According to PBE, hexagonal ordered W0.5Mo0.5Se2 in P-6m2, #187 (using the WMoS4 cell parameters) has a calculated Eg of 0.58 eV. When W0.5Mo0.5Se2 (monolayer, P63/mmc) is measured, the optical gap is 1.57 eV (monolayer, 300 K, photoluminescence). According to GW (G0W0@PBE), trigonal AgCuCl2 in P3m1, #156 has a calculated Eg of 1.14 eV. According to HSEsol, an atomically thin sheet of BiSbSe3 has a calculated Eg of 1.08 eV. At the GW (G0W0@PBE) level, trigonal MgCd2ZnS4 in P3m1, #156 shows a calculated Eg of 2.65 eV. According to vdW-DF, monoclinic Mg3Al2N4 in C2/c, #15 (uniaxially strained by +3% along [001], zero transverse strain) has a calculated Eg of 2.69 eV. According to HSE06, In2O3 in P-3m1 has a calculated Eg of 2.19 eV. Measurements on In2O3 (Ia-3) find a band gap of 2.8 eV (indirect). According to r2SCAN+rVV10, trigonal Mo2ReS6 in P3m1, #156 has a calculated Eg of 0.00 eV. According to LAK, tetragonal CdFeO2 in P4/mmm, #123 has a calculated Eg of 0.00 eV. According to GW (G0W0@PBE), 1T-SnSe2 in P-3m1, #164 ((0001) in-plane biaxial strain of -1.2%) has a calculated Eg of 0.90 eV. In the lab, unstrained SnSe2 (P-3m1) shows an optical gap of 1.21 eV (300 K, piezoreflectance). At the GW (G0W0@PBE) level, cubic CaCl2 in Fm-3m, #225 (under +2.25% shear between [110] and [001]) shows a calculated Eg of 7.59 eV. When unstrained CaCl2 (Pnnm) is measured, the band gap is 10.5 eV (single crystal, XPS and quantum yield). At the LDA level, rhombohedral Ni3In2PBr in R3m, #160 ((0001) in-plane biaxial strain of +2%) shows a calculated Eg of 0.00 eV. At the PBE0 level, trigonal ScYN2 in P3m1, #156 shows a calculated Eg of 1.63 eV. According to PBE, tetragonal Li3Cr2Zn3 in P4mm, #99 (+1.5% biaxial strain parallel to (001), zero out-of-plane strain) has a calculated Eg of 0.00 eV. According to PBE, Na2LiCo3O6 in C2/m (-1.5% biaxial strain in the (001) plane) (remark: doubtful) has a calculated Eg of 0.89 eV. At the PW91 level, In2Au2O3S3 in C2 (-2% biaxial strain in the (100) plane) shows a calculated Eg of 0.57 eV. At the B3LYP level, cubic GaAs shows a calculated Eg of 1.59 eV. When GaAs (F-43m) is measured, the band gap is 1.43 eV (zincblende). At the PW91 level, 4H-SiC shows a calculated Eg of 2.26 eV. Experiment gives it a band gap of 3.2 eV (4H, scanning tunnelling spectroscopy). At the PBEsol level, trigonal Hf3Mo2WC3N3 in P31m, #157 (+2% biaxial strain parallel to (0001), zero out-of-plane strain) shows a calculated Eg of 0.00 eV. At the B3LYP level, cubic Ba2ZrTiO6 in Fm-3m, #225 (external pressure of 6 GPa) shows a calculated Eg of 4.26 eV. Experimentally, Ba2ZrTiO6 (alloy, Pm-3m) at ambient pressure has a band gap of 3.3 eV (diffuse reflectance). At the HSE03 level, an atomically thin sheet of VWSe4 shows a calculated Eg of 0.00 eV. According to r2SCAN, monoclinic Pb4GeSe3Te2 in Cm, #8 has a calculated Eg of 0.67 eV. At the LDA level, Ga3PAs2 in P3m1 (-1% uniaxial strain along [1-100]) shows a calculated Eg of 0.62 eV. According to HSE06, SnGe3 in P3m1 has a calculated Eg of 0.00 eV. At the HSE06@PBE level, YTaO4 in P-4m2 (at 10 GPa) shows a calculated Eg of 4.29 eV. Experiment gives YTaO4 (phase not stated) at ambient pressure an optical gap of 5.0 eV (luminescence excitation spectrum). According to HSE06, tetragonal Zr2Ge2SO in P4mm, #99 has a calculated Eg of 0.00 eV. According to revPBE, cubic Ag2HgSn in F-43m, #216 has a calculated Eg of 0.00 eV. At the HSE06@PBE level, hexagonal Ge3Hf3N8 in P-6, #174 shows a calculated Eg of 2.90 eV. According to BLYP, rhombohedral ordered NaCl0.8Br0.2 in R-3m, #166 has a calculated Eg of 4.33 eV. At the r2SCAN level, orthorhombic CaMgHfGe2 in Cmmm, #65 ((001) in-plane biaxial strain of +2%) shows a calculated Eg of 0.00 eV. At the LDA level, a sheet of ZrSSe (on the lattice of PtSSe) shows a calculated Eg of 0.37 eV. At the PBE+rVV10L level, orthorhombic Hf3VCN3 in Amm2, #38 shows a calculated Eg of 0.00 eV. According to PBE, an atomically thin sheet of InI (uniaxial strain of +1% in the sheet plane, transverse to the shortest primitive vector) has a calculated Eg of 2.08 eV.